vdW-DF-cx run on TaWMo2N4 (Pmm2) finished: electronic density of states near the Fermi level (within about 0.2 eV) = 0.459 states/eV per atom
DFT-r2SCAN run on InBSF4 (F-43m) finished: electronic density of states near the Fermi level (within about 0.2 eV) = 0.052 states/eV per atom
DFT-r2SCAN run on α-BeI2 (Ibam), +1.6% uniaxial strain along [001] finished: calculated energy band gap = 4.21 eV
DFT (LDA) run on Nb finished: electronic density of states near the Fermi level (within about 0.2 eV) = 1.435 states/eV per atom, average electron speed at the Fermi level = 5.880 10⁵ m/s
PBE+U run on monoclinic Ca2Mn3O8 (C2/m) finished: formation energy per atom = -2.43 eV/atom
DFT-PBEsol run on orthorhombic Ga2AlSb3 (Imm2), -2% uniaxial strain along [100] finished: calculated minimum vertical band gap = 0.408 eV
mBJ run on monoclinic ScPb2TaO6 (C2/m) finished: calculated energy band gap = 3.43 eV
DFT-PBEsol run on MoO3, sheet, +0.75% biaxial strain in its plane finished: hole conductivity effective mass (directional harmonic mean) = 1.196 m_0, strain-induced change in total energy = 0.600 meV atom⁻¹, average in-plane stress σ_2D (+ tensile, − compressive) = 1.229 N/m
DFT-PBE run on orthorhombic ordered W0.5Mo0.5N (Pmm2), -1% uniaxial strain along [001] finished: cell length a = 2.877 Å, b = 2.888 Å, lattice constant c = 4.930 Å, volumetric mass density = 12.47 g/cm³, nearest-neighbor distance averaged over all atoms = 2.177 Å, minimum first-shell coordination distance d_min of W = 2.157 Å
DFT-PBE run on tetragonal SrAgSeH (P4/nmm) finished: calculated minimum vertical band gap = 1.134 eV
DFT-PBEsol run on body-centered cubic Ni finished: volumetric mass density = 9.320 g/cm³, nearest-neighbor distance averaged over all atoms = 2.386 Å, cell length a = 2.755 Å, average Ni-site bond length (8 nearest neighbors) = 2.386 Å [observed: Ni (Im-3m): a = 2.82 Å (film, 3.5 nm, grazing-angle XRD); Ni (cubic, Fm-3m): density 8.9 g/cm³ (293 K)]
DFT-PBEsol run on orthorhombic AuAgSn2 (Imm2) finished: total density of states (TDOS) at E_F = 0.331 states/eV per atom
BLYP run on orthorhombic ordered FeS0.25Te0.75 (Pmm2), +2% biaxial strain in the (100) plane (remark: doubtful: it relaxed to a cell whose proportions differ from the given one's by over 8%) finished: volume per atom = 25.9 A^3/atom
PET-OMat-S (machine-learned potential) run on tetragonal ordered AuAl1.25In0.75 (P-42m) finished: volume per atom = 20.7 A^3/atom
DFT-PBEsol run on monoclinic In4Ga3P6As (Cm) finished: volume per atom = 23.4 A^3/atom
DFT-PBE run on rhombohedral PdCo (R-3m) finished: volumetric mass density = 10.28 g/cm³, nearest-neighbor distance averaged over all atoms = 2.647 Å, cell length a = 2.680 Å, lattice constant c = 12.89 Å, average Pd-site bond length (12 nearest neighbors) = 2.664 Å
mBJ run on rhombohedral PbZnSSe (R3m) finished: CBM effective mass = 0.25 m_0
MACE-MPA-0 (machine-learned potential) run on Mo2RhPt (Pmm2), -1.6% biaxial strain in the (100) plane finished: strain-induced change in total energy = 9.958 meV atom⁻¹, average in-plane stress (tensile positive) = -6.615 GPa
MACE-MPA-0 (machine-learned potential) run on tetragonal Gd2MnCoPb2 (P-4m2) finished: volume per atom = 24.2 A^3/atom
DFT (LDA) run on BiSbSe3, sheet, +2% uniaxial strain along a shortest lattice vector, other dimensions held (remark: doubtful) finished: electron affinity χ = 5.43 eV
PET-OMat-S+D3(BJ) (machine-learned potential) run on InGa2AlSe4 (P3m1) finished: volume per atom = 25.7 A^3/atom
WC run on tetragonal MgFe2O4 (I4_1/amd), -2.4% uniaxial strain along [100] finished: max. atomic spin moment m_s = 3.834 Bohr magnetons [observed: MgFe2O4 (spinel, Fd-3m): ordered moment 3.89 μB (for Fe, Fe3+ on tetrahedral A site, 14 mol% Mg on A sites, neutron diffraction)]
DFT-r2SCAN run on monoclinic ScInGa2Al2N6 (Cm), +0.5% biaxial strain in the (100) plane finished: longest center-to-vertex distance in the Ga coordination polyhedron = 2.022 Å, perpendicular strain ε_⊥ along the (100) normal = -0.427 %
MACE-MPA-0+D3(BJ) (machine-learned potential) run on O3-NaRhO2 (R-3m), -1.5% biaxial strain in the (0001) plane finished: volume per atom = 10.8 A^3/atom [observed: unstrained NaRhO2 (R-3m): volume 10.75 Å³/atom (diffraction)]